- AlCdBa (I4/mmm, tetragonal): PBEsol lowest optical phonon at the zone centre (negative if imaginary) 69.33 cm⁻¹
- ScSbSe (I4/mmm, tetragonal), at the lattice parameters of ScAsSe: r2SCAN lowest optical phonon at the zone centre (negative if imaginary) -44.19 cm⁻¹
- wurtzite ZnTe (P63mc, hexagonal), +3% biaxial (11-20) strain at constant perpendicular cell length: MACE-MPA-0 (machine-learned potential) energy relative to the unstrained cell 16.96 meV/atom, mean in-plane stress, positive in tension 2.825 GPa
- BaSi2 (P6/mmm): revTPSS density of states within about 0.2 eV of the Fermi level 0.570 states/eV per atom, mean Fermi velocity 5.669 10⁵ m/s
- orthorhombic BeSiN2 (Pna21, orthorhombic), under biaxial strain of +1.6% in the (001) plane: PET-OMat-S (machine-learned potential) volume 8.7 Å³ per atom [experimental value: unstrained BeSiN2 (Pna21): volume 8.36 Å³/atom (diffraction)]
- La2Al2Te (R-3m): r2SCAN volume 29.1 Å³ per atom
- Ir2ZrSc (Fm-3m, cubic): LDA (remark: without LO-TO splitting) highest zone-center phonon frequency 261 cm⁻¹
- OsYH6 (R-3m, rhombohedral): PBEsol lowest optical phonon at the zone centre (negative if imaginary) -570.0 cm⁻¹
- In4NP2As (Pmm2, orthorhombic): B3LYP calculated smallest direct gap 0.611 eV
- CsMg4PAs2 (P4/mmm): MACE-MPA-0 (machine-learned potential) shear modulus (Hill average) 13.97 GPa, Young's modulus (Hill average) 34.30 GPa, elastic constant C11 58.28 GPa, elastic constant C12 13.22 GPa, elastic constant C13 5.39 GPa, elastic constant C33 33.35 GPa
- In2Co6CN (Fm-3m, cubic): PBEsol net magnetic moment 0.43 μB per atom
- MnSe (I-4m2, tetragonal): r2SCAN net magnetic moment 0.00 μB per atom